DFT-LDA predicts that trigonal AlYO$_{3}$ [P3m1] has a formation energy per atom of -3.42 eV atom⁻¹. When AlYO3 (perovskite, Pnma) is measured, the formation enthalpy is -1813.4 kJ/mol (298 K). DFT (PBE) predicts that rhombohedral AgInAsI [R3m] (remark: doubtful: it includes the strain energy of another functional's geometry) has a formation energy per atom of -0.21 eV atom⁻¹. DFT (PBEsol) gives B2 AgSc [Pm-3m] a formation energy per atom of -0.30 eV atom⁻¹. As measured, it has a formation enthalpy of -52.5 kJ/mol. DFT-LDA predicts that tetragonal Na$_{2}$PtH$_{4}$ [I4/mmm] has a formation energy per atom of -0.45 eV atom⁻¹.